Computed values

compound, symmetry, system, functional, remark, result, measured
boron nitride, "P-6m2, no. 187", at a pressure of 3 GPa, optB86b-vdW, -, volume 8.3 Å3/atom, BN (F-43m) at ambient pressure: volume = 5.91 Å³/atom (diffraction)
CaTiIr, P4/nmm, -, SOGGA11, -, volume 23.4 Å3/atom, -
Cu3Au-type TiPt3, -, at a pressure of 12 GPa, PBEsol, -, average DOS within approximately ±0.2 eV of the Fermi level 0.417 states/eV per atom; average band velocity magnitude at EF 2.703 10⁵ m/s, -
Al2CS, "I-42d, no. 122", -, PBEsol, -, bulk modulus B 117 GPa, -
In3AlP2As2, Pmm2, -, HSE12s, -, calculated VBM–CBM gap 1.36 eV, -
BaMgAg2Al, "I-4m2, no. 119", -, N12, -, average DOS within approximately ±0.2 eV of the Fermi level 0.548 states/eV per atom, -
Ba2TlSbO6, "I4/m, no. 87", -, r²SCAN0+SOC, -, calculated Eg (direct) 2.628 eV, -
La2ScAlO6, P-6m2, -, HSE06, -, calculated Eg (direct) 2.881 eV, -
wurtsalt ZnZrN2, "P3m1, no. 156", at a pressure of 2.5 GPa, r2SCAN, -, volume 12.2 Å3/atom, -
Rb6H4IBr, "C2/m, no. 12", -, r2SCAN, -, volume 33.4 Å3/atom, -
dizirconium silicide, "I4/mcm, no. 140", keeping the Zr2Ge lattice, PBEsol, -, average DOS within approximately ±0.2 eV of the Fermi level 0.550 states/eV per atom, -
CsLiMnTe2, "I-4m2, no. 119", -, LC-ωPBE, not the ground state, largest single-site spin moment (m_max) 4.645 μ_B, -
ZnAlInTiO6, "R3, no. 146", -, DSH, -, calculated VBM–CBM gap 5.79 eV, -
TaNbCSe2, "P3m1, no. 156", -, rev-vdW-DF2, -, lowest zone-center optical phonon frequency (negative if imaginary) 104.2 1/cm, -
La3Bi6SbAs2, "C2/m, no. 12", "(010) biaxial strain, ε = +1%", PET-OMat-S (machine-learned potential), doubtful: it relaxed to a cell whose proportions differ from the given one's by over 8%, lowest zone-center optical phonon frequency (negative if imaginary) 16.98 1/cm, -
Ba3BeN2O, "P4/mmm, no. 123", -, PBEsol, -, heat of formation -1.27 eV per atom, -
yttrium scandate, "P21/m, no. 11", keeping the LaScO3 lattice, r2SCAN, -, calculated VBM–CBM gap 3.98 eV, YScO3 (amorphous): band gap = 6.0 eV (film)
Rb2LuGaBr6, "R-3, no. 148", -, PET-OMAD-S (machine-learned potential), doubtful: the cell is unstable against strain in DFT, bulk modulus B 18 GPa, -
Ag3Al2GaS6, "P31m, no. 157", -, rev-vdW-DF2, doubtful: it includes the strain energy of another functional's geometry, heat of formation -0.71 eV per atom, -
Co10SiGe, C2/m, -, HSE06, -, average DOS within approximately ±0.4 eV of the Fermi level 0.205 states/eV per atom; spin polarisation of the electronic states near the Fermi level 24.22 %; largest single-site spin moment (m_max) 2.065 μ_B, -
InAlSTe, Pm, -, PBEsol, -, transverse wave speed cT in a polycrystalline solid 1.927 km s⁻¹; elastic Debye temperature θD 216.2 K, -
hcp silver, -, -, PET-OMAD-S (machine-learned potential), -, bulk modulus B 115 GPa, Ag (Fm-3m): bulk modulus = 100.7 GPa (300 K)
V2CGe MAX phase, -, -, LDA, -, average DOS within approximately ±0.2 eV of the Fermi level 0.636 states/eV per atom, -
GeSbSe3, "R-3, no. 148", -0.5% [1-100] uniaxial strain, r²SCAN+D3(BJ), without LO-TO splitting, highest phonon wavenumber at q = 0 (without LO–TO splitting) 322 1/cm, -